Computed values

Crystal, Symmetry, Case, Theory, Volume [Å³ per atom], expt.
CrAl₅, P6̄2m, -, optB88-vdW, 15.0, -
SrCuSF, P4/nmm, -2.4% strain applied along the [001] axis, DFT-PBEsol, 16.2, unstrained SrCuSF (P4/nmm): volume 16.94 Å³/atom (diffraction)